Computed values

| Formula | Symmetry | Case | Functional | Remark | Result | experimental value |
|---|---|---|---|---|---|---|
| TiSnSe4 | C2/m, no. 12 | two-dimensional structure, 2 ML | PBE+D3(BJ) | - | mean nearest-neighbour distance 2.591 Å; vertical distance between the top and bottom atoms 9.193 Å; average interlayer distance d 5.992 Å | - |
| Mo6GaAl | Pm-3, no. 200 | neutral Al-site vacancy (VAl), supercell of 32 atoms | PBEsol | - | average outward relaxation of the first-neighbor shell around the defect -0.048 Å; largest host-atom relaxation distance 0.048 Å | - |
| Sn3SiC4 | P-43m, no. 215 | neutral C-site vacancy (VC), supercell of 32 atoms | LDA | doubtful: the moment doesn't fit the electron count, so bands are partly filled on this k-mesh | net spin magnetic moment per cell 0.518 Bohr magnetons; largest atomic spin magnetic moment 0.027 Bohr magnetons | - |
| (100)-oriented Nb4CN2 surface | I4/mmm, no. 139 | 6.6 Å slab | PBE | - | mean nearest-neighbour distance 2.127 Å; z_max − z_min of the slab's atomic positions 4.777 Å; closest atom–atom distance 2.073 Å | - |
| (110)-oriented rock-salt zirconium mononitride surface | - | 4.8 Å slab | LDA | - | surface energy σ 3.18 J m⁻² | - |
| Ta | Im-3m | V substituting for Ta, 1 in 32 | PBEsol | - | substitutional energy 0.22 eV | - |
| NiSi (nickel monosilicide) | Pmmn, no. 59 | (010) surface plane, 8.2 Å slab | r2SCAN | - | WF 4.92 eV | NiSi (Pnma): work function 4.82 eV |
| Bi2Sb2STe5 | Pm, no. 6 | two-dimensional structure, 3 ML | PBE+D3(BJ) | - | mean nearest-neighbour distance 2.939 Å; vertical distance between the top and bottom atoms 27.55 Å; average interlayer distance d 10.02 Å | - |
| WZrS3Te | - | two-dimensional structure | PBE | - | electronic density of states near the Fermi level (within about 0.4 eV) 0.546 states/eV per atom | - |
| SiSSe | P3m1 | sheet, 1 layer | optB88-vdW | - | calculated minimum direct energy gap 1.395 eV | - |
| WMoS4 | - | sheet | HSEsol | doubtful: the step to a band edge, which was taken from another method's bands, may not hold here | ionization energy 6.12 eV | - |
| Co4HfZrSi2Ge2 | Amm2, no. 38 | - | PBEsol | - | volume 13.7 Å3/atom | - |
| Sb2Te3 (antimony(III) telluride) | R-3m, no. 166 | two-dimensional structure, 3 ML | HSE06 | - | calculated bandgap 0.43 eV | bulk Sb2Te3 (tetradymite, R-3m): band gap 0.3 eV (298 K) |
| InN (indium(III) nitride) | - | - | r2SCAN | - | volume 15.6 Å3/atom | volume 15.39 Å³/atom (diffraction) |
| (001)-oriented orthorhombic rhodium germanide surface | - | 12.9 Å slab | r2SCAN+SOC | - | calculated bandgap 0.00 eV | bulk RhGe (B31 (MnP type), Pnma): band gap 0 eV (a metal, no gap) |
| ε-Ti2N | P42/mnm | (001) surface, 4.5 Å film | MACE-MPA-0 (machine-learned potential) | - | surface energy σ 2.58 J m⁻² | - |
| HfTiS2Se2 | P2/m | sheet, 1 layer | PBE+D3(BJ) | - | heat of formation -1.26 eV/atom | - |
| WMoSe2Te2 | P-6m2, no. 187 | - | r2SCAN | - | calculated largest gap near E_F 0.804 eV; calculated HOMO-LUMO gap 0.804 eV | - |
| (100)-oriented NiPt surface | C2/m, no. 12 | 17.4 Å slab | PBE | - | surface energy σ 1.66 J m⁻² | - |
| ZnCdSn2O6 | R3, no. 146 | - | PBE | - | ρ 6.665 g/cc; mean nearest-neighbour distance 2.088 Å; unit-cell edge length a 5.478 Å; unit cell dimension c 14.70 Å; mean interatomic distance between cadmium and its 6 nearest neighbouring atoms 2.367 Å; mean interatomic distance between zinc and its 6 nearest neighbouring atoms 2.222 Å | - |
| GeSe | - | sheet | PBE | - | calculated largest gap near E_F 1.127 eV; calculated HOMO-LUMO gap 1.127 eV | - |
| nevskite (bismuth monoselenide) | - | S substitutional on Se (SSe) (site 1 of 3), 1 out of 18 | PBE+D3(BJ) | - | calculated HOMO-LUMO gap 0.000 eV | - |
| TaW3C4 | Pmm2, no. 25 | O substitutional on C (OC) (next to 2 Ta and 4 W), 1 out of 16 | PBEsol | - | substitutional energy -3.19 eV | - |
| HfSiN2O | Cm | - | PBEsol | doubtful: it includes the strain energy of another functional's geometry | heat of formation -1.79 eV/atom | - |